Simulation summary

Calculations on B$_{2}$NAs (Cmm2) with GFN1-xTB (tight binding) (remark: doubtful: it relaxed to a cell whose proportions differ from the given one's by over 8%) yield a theoretical min. direct gap of 0.377 eV. Calculations on ordered In$_{0.5}$Ga$_{0.5}$P$_{0.5}$As$_{0.5}$ (P3m1) with HSEsol yield a theoretical min. direct gap of 1.051 eV. With GGA-PBEsol, we obtain for ordered Ge$_{2.5}$Si$_{0.5}$N$_{4}$ (Pm) (+2% biaxial strain in the (100) plane) a theoretical min. direct gap of 2.256 eV. Calculations on Ga$_{2}$Al$_{4}$AsPSb$_{4}$ (P3m1) with GLLB-SC yield a theoretical min. direct gap of 0.760 eV. Calculations on BaCa$_{2}$Bi$_{2}$ intermetallic (P$\bar{3}$m1) with GW (G₀W₀@PBE) yield a theoretical min. direct gap of 1.903 eV. With HSE06@PBE, we obtain for niobia (Pmmn) (+1.5% biaxial strain in the (010) plane) a theoretical min. direct gap of 5.033 eV. Experiment gives unstrained Nb2O5 (orthorhombic, Pbam) a band gap of 3.5 eV. Calculations on lithium hexafluoroantimonate(V) (R$\bar{3}$) with GGA-PBEsol yield a theoretical min. direct gap of 5.008 eV. With PBE0@PBE, we obtain for MgSn3O4 (Cm) (-1.2% uniaxial strain along [001]) a theoretical min. direct gap of 2.629 eV. Calculations on ordered Al$_{1.5}$Ga$_{0.5}$S$_{3}$ (R3) (+0.75% uniaxial strain along [0001]) with WC yield a theoretical min. direct gap of 2.042 eV. Calculations on CaC2-type barium dioxide (+1.6% biaxial strain in the (100) plane, other dimensions held) with PBE0@PBE yield a theoretical min. direct gap of 4.671 eV. With GW (G₀W₀@PBE), we obtain for GaS (P-6m2) a theoretical min. direct gap of 2.889 eV. When GaS (hexagonal layered, P63/mmc) is measured, the smallest direct gap is 3.1 eV. Calculations on CuAu-ordered GaAlN2 (P-4m2) with GLLB-SC yield a theoretical min. direct gap of 4.279 eV. Calculations on the tantalum niobium oxide TaNbO$_{5}$ (Pmm2) (-1% uniaxial strain along [001]) with GGA-PBE yield a theoretical min. direct gap of 2.218 eV. Calculations on GeBiSbTe4 (Cm) with PBE0@PBE (remark: doubtful: the step to a band edge, which was taken from another method's bands, may not hold here) yield a theoretical min. direct gap of 0.843 eV. Experimentally, GeBiSbTe4 (trigonal, R-3m) has a band gap of 0.2 eV. Calculations on Pb4S2TeSe (Pm) with rVV10 yield a theoretical min. direct gap of 0.430 eV. With GGA-PBE, we obtain for beta-Sn3N4 (P63/m) (-3% biaxial strain in the (0001) plane, other dimensions held) a theoretical min. direct gap of 0.272 eV. Experiment gives unstrained Sn3N4 (Fd-3m) a band gap of 1.6 eV (powder, soft X-ray absorption and emission spectroscopy). Calculations on 1T-hafnium disulphide (-1.5% biaxial strain in the (0001) plane) with GW (G₀W₀@LDA) yield a theoretical min. direct gap of 2.665 eV. Calculations on AgLaNCl (R3m) (+3% biaxial strain in the (0001) plane, other dimensions held) with HSE06@PBE yield a theoretical min. direct gap of 3.392 eV. With PBE0@PBE, we obtain for ordered Mg$_{0.5}$Cd$_{0.5}$S (P3m1) a theoretical min. direct gap of 3.691 eV. Calculations on diamond (carbon) (-0.5% uniaxial strain along [110]) with GFN1-xTB (tight binding) yield a theoretical min. direct gap of 5.946 eV. Experimentally, unstrained C (diamond, Fd-3m) has a smallest direct gap of 7.3 eV (298 K). Calculations on sinoite (disilicon dinitride oxide) with r²SCAN yield a theoretical min. direct gap of 5.443 eV. With HSE06@PBE, we obtain for the beryllium cadmium lead selenide BeCd$_{2}$PbSe$_{4}$ (Pmm2) a theoretical min. direct gap of 1.978 eV. With GGA-PBE, we obtain for scandium mononitride (P6$_{3}$/mmc) (-1.5% biaxial strain in the (0001) plane) a theoretical min. direct gap of 1.122 eV. Experimentally, unstrained ScN (rock-salt, Fm-3m) has a smallest direct gap of 2.1 eV. Calculations on ordered YTa$_{0.5}$Nb$_{0.5}$O$_{4}$ (C2) (+2% biaxial strain in the (001) plane) with mBJ yield a theoretical min. direct gap of 4.713 eV.